Calculated properties

Crystal & Symmetry & Case & Method & Remark & Theoretical direct band gap [eV] & experiment \\
\hline
GeO$_{4}$Si(110) surface & C222$_{1}$, orthorhombic & thickness t = 15.0 Å & PBE & - & 4.287 & - \\
AlN$_{2}$Sc & I4$_{1}$/amd, tetragonal & - & RPBE & - & 1.105 & - \\
β-NaFeO2-type InLiSe$_{2}$ & - & - & PBE0@PBE & - & 3.118 & band gap = 2.86 eV \\
MgSSeZn & R3m, rhombohedral & - & r2SCAN & - & 2.214 & - \\
AlO$_{4}$Ta(100) surface & C2/m, monoclinic & thickness t = 11.6 Å & HSE06@PBE & - & 5.914 & - \\
ITl & - & film, in (110) orientation,, approximately 15 Å thick, with K on the outermost Tl sites & PBEsol & - & 2.201 & - \\
GeO2 & - & (001) film, about 9 Å thick, with Se for the outermost O & optB88-vdW & - & 1.125 & - \\
N$_{2}$OSi$_{2}$(110) surface & Cmc2$_{1}$, orthorhombic & thickness t = 9.3 Å & PBE+D3(BJ) & - & 3.861 & - \\
InP & - & - & PBE & - & 0.474 & band gap = 1.35 eV (sphalerite, at Γ) \\
AlO$_{3}$Y(11$\bar{2}$0) surface & R$\bar{3}$c, rhombohedral & thickness t = 5.3 Å & LDA & - & 4.077 & - \\
BiSbI6 & R3 & sheet, 2 layers & r2SCAN+D3(BJ) & - & 2.514 & - \\
Pb$_{2}$SSe(010) surface & C2/m, monoclinic & thickness t = 8.4 Å & PBEsol & - & 1.192 & bulk PbS0.5Se0.5 (alloy, Fm-3m): band gap = 0.33 eV (300 K) \\
GaMgO$_{4}$Sc(11$\bar{2}$0) surface & R3m, rhombohedral & thickness t = 6.6 Å & RPBE & - & 3.448 & - \\
BN & P$\bar{6}$m2, hexagonal & 2D sheet, 5-layer & SCAN & - & 4.994 & BN (hexagonal (layered), P63/mmc): smallest direct gap = 6.42 eV (film, 300 K, photocurrent excitation spectroscopy) \\
GeN$_{4}$Si$_{2}$(010) surface & P2$_{1}$/m, monoclinic & thickness t = 5.9 Å & PBE+D3(BJ) & - & 1.699 & - \\
CuPt-ordered AlAs$_{2}$Ga(11$\bar{2}$0) surface & R3m, rhombohedral & thickness t = 6.0 Å & PBEsol & - & 0.393 & - \\
3R-S$_{2}$W & R3m, rhombohedral & 2D sheet, 2-layer & HSE06 & - & 2.350 & bulk S2W (3R, R3m): smallest direct gap = 2.06 eV (77 K, A exciton transition energy, exciton binding not added) \\
ZrOS & P213 & - & HSE06@PBE & - & 4.478 & - \\
S$_{3}$Sb$_{2}$ & C2/m, monoclinic & 2D sheet, 3-layer & HSE06@PBE & - & 1.528 & bulk S3Sb2 (Pnma): smallest direct gap = 1.72 eV (single crystal, direct, optical absorption) \\
CPbSSi & R3m, rhombohedral & 2D sheet, 2-layer & r2SCAN & - & 0.468 & - \\
PbSSeSn(11$\bar{2}$0) surface & R3m, rhombohedral & thickness t = 4.2 Å & PBE0@PBE & - & 2.701 & - \\
In$_{2}$O$_{6}$W(001) surface & P4$_{2}$/mnm, tetragonal & thickness t = 9.6 Å & WC & - & 1.288 & - \\
AlAsB$_{2}$Sb$_{2}$ & P3m1, trigonal & - & r2SCAN & - & 1.496 & - \\
GeSe$_{2}$Sn & Pmc2$_{1}$, orthorhombic & 2D sheet, 4-layer & HSE06@PBE & doubtful: the step to a band edge, which was taken from another method's bands, may not hold here & 0.713 & - \\